Simulation summary

[PBEsol] CaEuFe4Si4 (Cmmm), -1% (010) biaxial strain: volume per atom = 15 Å^3/atom
[PBEsol] palladium(II) bromide (Pa-3): volume per atom = 22 Å^3/atom; vs measured: PdBr2 (C2/c): volume 27.39 Å³/atom (diffraction)
[r2SCAN] CuMo7 (P4/mmm): volume per atom = 15 Å^3/atom
[HSE06] AsCs2Tl (Amm2): volume per atom = 45 Å^3/atom